Q: What does PET-MAD-S 1.6 (machine-learned potential) give for Mo (molybdenum) in Pm-3n?
A: The volume is 15.8 Å³ per atom.
In the lab, Mo (Im-3m) shows a volume of 15.59 Å³/atom (diffraction).

Task: estimate the GFN1-xTB (tight binding) result for GeBi2Te4 in R-3m (-1% uniaxial strain along [0001]).
Answer: volume 28.1 Å³ per atom
Experiment gives unstrained GeBi2Te4 (R-3m) a volume of 29.61 Å³/atom (diffraction).

Q: What does r2SCAN+rVV10 give for Zn$_{2}$CdO$_{3}$ in Cmc2$_{1}$?
A: The volume is 13.0 Å³ per atom.

Q: What does r2SCAN+SOC give for In$_{2}$RhY in Cmcm?
A: The volume is 21.6 Å³ per atom.

Q: What does mBEEF give for RhLaGe$_{3}$ in I4mm?
A: The volume is 19.4 Å³ per atom.

Q: What does r2SCAN+rVV10 give for GeSc$_{2}$Te$_{4}$ in R-3m (biaxial ε$_{∥}$ = +0.5%, (0001) plane)?
A: The volume is 29.3 Å³ per atom.

Task: estimate the DFT-PBEsol result for PdCuO2 in R-3m.
Answer: volume 10.9 Å³ per atom

Task: estimate the DFT-PBEsol result for RhBa$_{2}$ in P6$_{3}$mc.
Answer: volume 39.6 Å³ per atom

Task: estimate the PET-OMat-S+D3(BJ) (machine-learned potential) result for LaYCu2S4 in P-3m1.
Answer: volume 26.7 Å³ per atom

Task: estimate the DFT-HSE06 result for Ta2WAl3 in R-3m.
Answer: volume 16.0 Å³ per atom

Q: What does DFT-r2SCAN give for Rb$_{2}$SnCl$_{6}$ (rubidium hexachlorostannate) in P-3m1?
A: The volume is 29.3 Å³ per atom.
When Rb2SnCl6 (Fm-3m) is measured, the volume is 28.94 Å³/atom (diffraction).

Task: estimate the HSE12s result for Zn$_{2}$La$_{2}$Ba in Cmmm.
Answer: volume 34.7 Å³ per atom

Q: What does DFT-PBEsol give for Fe$_{2}$GdSi$_{2}$ in I4/mmm?
A: The volume is 14.6 Å³ per atom.

Task: estimate the PET-OMat-S (machine-learned potential) result for Cu$_{4}$AuHf in F-43m (biaxial ε$_{∥}$ = +2%, (001) plane).
Answer: volume 14.2 Å³ per atom

Q: What does DFT (LDA) give for PbBr$_{2}$ (lead(II) bromide) in Fm-3m?
A: The volume is 30.7 Å³ per atom.
Experimentally, PbBr2 (Pnma) has a volume of 30.34 Å³/atom (diffraction).

Task: estimate the PBE0 result for Nb$_{3}$TaAs$_{4}$O$_{4}$ in Cm.
Answer: volume 19.9 Å³ per atom